[HSE06+D3] urea phase I (CH4N2O), pressurized to 4 GPa: theoretical E_gap = 6.93 eV; vs experiment: CH4N2O (P-421m) at ambient pressure: optical gap = 6.18 eV (optical data)
[DFT-PBEsol] ZnScAlSe2Te2 (#5): ΔEf = -0.73 eV atom⁻¹
[HSE06+D3] CF4 (#36), pressurized to 1 GPa: theoretical minimum direct energy gap = 12.01 eV
[MACE-MPA-0 (machine-learned potential)] InSnBi (#62), biaxial ε∥ = +1%, (010) plane: average volume per atom = 30.4 Å³ per atom
[DFT-HSE06] CoZrO3 (#148): ΔEf = -2.69 eV atom⁻¹
[DFT-r2SCAN] Sr2AgBi (#123), starting from P4/mmm structure 2: average volume per atom = 32.4 Å³ per atom
[DFT-PBEsol] Lu9Al3O2 (#164): density of states within about 0.4 eV of the Fermi energy = 0.701 states/eV per atom
[r2SCAN+D3(BJ)] CH2ClI (#33), biaxial ε∥ = +1%, (001) plane: electron effective mass m* = 1.44 mₑ
[DFT-PBEsol] RhCo3 (#187): ΔEf = 0.06 eV atom⁻¹
[DFT-r2SCAN] LaAg2O4 (#88), biaxial ε∥ = +1.5%, (001) plane: a = 6.176 angstrom, unit cell dimension c = 10.29 angstrom, ρ_calc = 7.086 g/cm3, average nearest-neighbor distance = 2.138 angstrom, minimum first-shell distance around Ag = 2.069 angstrom, distance from silver to the furthest atom in its first coordination sphere = 2.080 angstrom
[DFT-PBEsol] MgZrCoIn (#216): frequency of the lowest Γ-point optical mode (negative values denote imaginary frequencies) = 151.2 cm⁻¹
[AM05] Pt2Ag3 (I4/mmm): density of states within about 0.2 eV of the Fermi energy = 0.497 states/eV per atom
[DFT-r2SCAN] Zr5Zn2C3 (#166): bulk modulus B0 = 126 GPa
[DFT-PBEsol] Pd2NiSn (P4/mmm): ΔEf = -0.40 eV atom⁻¹
[DFT-PBEsol] Ni2O3 (#63): average volume per atom = 8.5 Å³ per atom
[DFT-PBEsol] Mg7Sn (#187): average volume per atom = 22.4 Å³ per atom
[PET-OMat-S (machine-learned potential)] Sc2GeO5 (#15), uniaxially strained by -2% along [010]: total energy per atom referenced to zero strain = 2.821 meV/atom, uniaxial stress (tension positive) = -3.451 GPa
[MACE-MPA-0 (machine-learned potential)] MgHf4N5 (#87): average volume per atom = 11.4 Å³ per atom
[optB86b-vdW] RhCu (#221): net magnetic moment μ = 0.45 μB per atom
[DFT-PBEsol] InCo4NiSe8 (#216): density of states within about 0.4 eV of the Fermi energy = 0.556 states/eV per atom, Hill-averaged shear modulus GH = 27.14 GPa, Hill Young's modulus EH = 74.87 GPa, c11 = 150.5 GPa, c12 = 79.98 GPa, c44 = 22.77 GPa
[DFT-PBEsol] Sr2Pb2Mg2P2BiSb (#8): average volume per atom = 28.3 Å³ per atom
[PET-MAD-S 1.6 (machine-learned potential)] V2MoSe6 (#2), ordered P-1 structure (remark: doubtful: it includes the strain energy of another functional's geometry): ΔEf = -0.70 eV atom⁻¹
[MACE-MPA-0+D3(BJ) (machine-learned potential)] Ca2Ti2SnO8 (#12), +3% [001] uniaxial strain, lateral dimensions fixed: total energy per atom referenced to zero strain = 8.399 meV/atom, uniaxial stress (tension positive) = 6.740 GPa
[DFT-r2SCAN] LaNi2Ga (#194): a = 4.185 angstrom, unit cell dimension c = 9.604 angstrom, ρ_calc = 7.433 g/cm3, average nearest-neighbor distance = 2.538 angstrom